First-principles data

HSE predicts that cesium gold copper selenide (Cs2AuCuSe2) (C2/m) has a theoretical band gap of 2.50 eV. r²SCAN gives Pd2AgHg (P4/mmm) a theoretical band gap of 0.00 eV. DSH gives Ga2VPO8 (P-4) (2:2 superlattice) a theoretical band gap of 8.06 eV. HSE gives the Nb-Ru-Co-Al compound NbRuCoAl (F-43m) a theoretical band gap of 0.00 eV. HSE06@PBE predicts that cubic KCdF3 (Pm-3m) has a theoretical band gap of 4.98 eV. WC predicts that HfTaCr4 (F-43m) has a theoretical band gap of 0.00 eV. HSE06@PBE predicts that a 2D sheet of In2SeS (two monolayers in the same orientation, sulfur above indium) has a theoretical band gap of 1.88 eV. HISS gives LaCoSiP (P4/nmm) a theoretical band gap of 0.00 eV. HSE predicts that chromium molybdenum arsenide (CrMoAs4) (P-3m1) (2:2 superlattice) has a theoretical band gap of 0.00 eV. HSE gives the Sc-Ni compound ScNi (Pm-3m) a theoretical band gap of 0.00 eV. In experiments on Cu2AlGaTe4 (alloy, I-42d), the band gap is 1.42 eV (nanostructure). SCAN gives Cu2AlGaTe4 (Pc) (2 + 2 superlattice) a theoretical band gap of 0.73 eV. LDA gives Pd6CuAuIn2 (C2) (1 + 1 superlattice) a theoretical band gap of 0.00 eV. HSE gives niobium iridium silicide (NbIrSi) (Pnma) a theoretical band gap of 0.00 eV. GGA-PBEsol gives Ta2Mo2CoIrRh2 (Pmmm) (2 + 2 superlattice) a theoretical band gap of 0.00 eV. MN12-SX gives palladium nickel platinum silicide (Pd2NiPtSi2) (P-4m2) (1:1 superlattice) a theoretical band gap of 0.00 eV. LDA gives FeRuSi4 (P4/mmm) (1 + 1 superlattice) a theoretical band gap of 0.00 eV. v2-sregTM predicts that the Ni-Hg-Al-Ga compound Ni3HgAlGa (Pmmm) (1:1 superlattice) has a theoretical band gap of 0.00 eV. LAK predicts that PdRu (P-3m1) (4 + 4 superlattice) has a theoretical band gap of 0.00 eV. OFR2 predicts that the Ba-Au-Ga compound BaAu2Ga2 (P4/nmm) has a theoretical band gap of 0.00 eV. r²SCAN gives SnGeO4 (Cmmm) a theoretical band gap of 1.77 eV. BLYP predicts that ZnIn2GeAs4 (I-42m) has a theoretical band gap of 0.00 eV. HSE03 predicts that MgIr2CoC (P4/mmm) has a theoretical band gap of 0.00 eV. r²SCAN predicts that the Ta-Ru-Co-Al compound TaRuCoAl (F-43m) has a theoretical band gap of 0.00 eV. GGA-PBEsol predicts that LaFeAl3 (Pm-3m) has a theoretical band gap of 0.00 eV.